Q: What does GGA-PBE give for a (001)-oriented hafnium diselenide surface (space group #14) (9.9 Å thick)?
A: The EA is 4.31 eV.

Q: What does GGA-PBEsol give for Zr2CuSb3 (space group #115)?
A: The density of states N(E) averaged over approximately E_F ± 0.4 eV is 0.570 states/eV per atom.

Task: estimate the DFT-LDA result for a (10-10)-oriented molybdenum phosphide surface (space group #194) (5.5 Å thick).
Answer: ⟨d_NN⟩ 2.384 Å, height difference between the highest and lowest nuclei in the film 4.649 Å and minimum interatomic distance 2.360 Å

Task: estimate the GGA-PBE result for lanthanum monosilicide (space group #63).
Answer: unit-cell parameter a 4.586 Å, unit-cell edge length b 13.42 Å, lattice parameter c 6.648 Å, ρ_calc 5.422 g cm⁻³, ⟨d_NN⟩ 2.821 Å and minimum interatomic distance 2.491 Å
Measurements on it find a = 4.562, b = 13.48, c = 6.626 Å (on the paper's own axes). Measurements on LaSi (Pnma) find a density of 5.43 g/cm³ (X-ray).

Task: estimate the HSE06@PBE result for a (100)-oriented GaInP2 surface (space group #31) (4.0 Å thick).
Answer: calculated smallest valence-to-conduction band gap at the same k-point 2.531 eV
When bulk GaInP2 (alloy, F-43m) is measured, the band gap is 1.9 eV (295 K).

Task: estimate the MS2 result for ZnMgGe2O4 (space group #6) (remark: doubtful: it includes the strain energy of another functional's geometry).
Answer: formation energy per atom -1.41 eV/atom

Task: estimate the DFT-LDA result for a (001)-oriented Al2CuTi3 surface (space group #10) (13.6 Å thick) (remark: doubtful: it includes the strain energy of another functional's geometry).
Answer: surface formation energy 2.03 J/m²

Task: estimate the vdW-DF-cx result for an isolated sheet of BiSbSe2Te (space group #12) (2 layers thick).
Answer: calculated smallest valence-to-conduction band gap at the same k-point 0.582 eV
Experiment gives bulk BiSbSe2Te (tetradymite solid solution, R-3m) a band gap of 0.3 eV (77 K, scanning tunneling spectroscopy).

Task: estimate the r²SCAN result for neutral vanadium on the tungsten site in VWS4 (space group #187) (24 atoms/cell).
Answer: density of states N(E) averaged over approximately E_F ± 0.4 eV 0.269 states/eV per atom, spin polarization around the Fermi energy -25.87 %, net μ_spin per cell 3.913 μ_B and largest on-site spin moment 0.879 μ_B

Q: What does GGA-PBE give for a neutral missing nitrogen atom in molybdenum mononitride (space group #194) (32 atoms/cell)?
A: The density of states N(E) averaged over approximately E_F ± 0.4 eV is 0.410 states/eV per atom.

Q: What does PBE+D3(BJ) give for V2ZrHfTe8 (space group #10)?
A: The magnetic moment is 0.20 Bohr magnetons per atom.

Task: estimate the optB88-vdW result for Ge4SnSiN8 (space group Pm) (remark: doubtful: it includes the strain energy of another functional's geometry).
Answer: formation energy per atom -0.19 eV/atom

Q: What does r²SCAN give for a sheet of Ga2TeS (remark: doubtful)?
A: The IP is 5.66 eV.

Q: What does EAM (force field) give for Au5AgPt6 (space group #107)?
A: The G_VRH is 39.31 GPa, the Young's modulus E in the Hill approximation is 110.3 GPa, the highest Gamma-point phonon wavenumber of the calculated cell is 159.5 cm-1 and the mixing energy relative to PtAu and PtAg in the P4/mmm structure is -2.148 meV per atom.

Task: estimate the r²SCAN result for In4PAs3 (space group Cm).
Answer: unit-cell parameter a 14.84 Å, unit-cell edge length b 8.566 Å, lattice parameter c 7.418 Å and lattice angle β of the conventional cell 109.5 deg

Task: estimate the GGA-PBEsol result for a boron substitutional on silicon (next to 4 N) in Y2Si3N4O3 (space group #113) (1-in-12 replacement).
Answer: net μ_spin per cell 0.999 μ_B and largest on-site spin moment 0.138 μ_B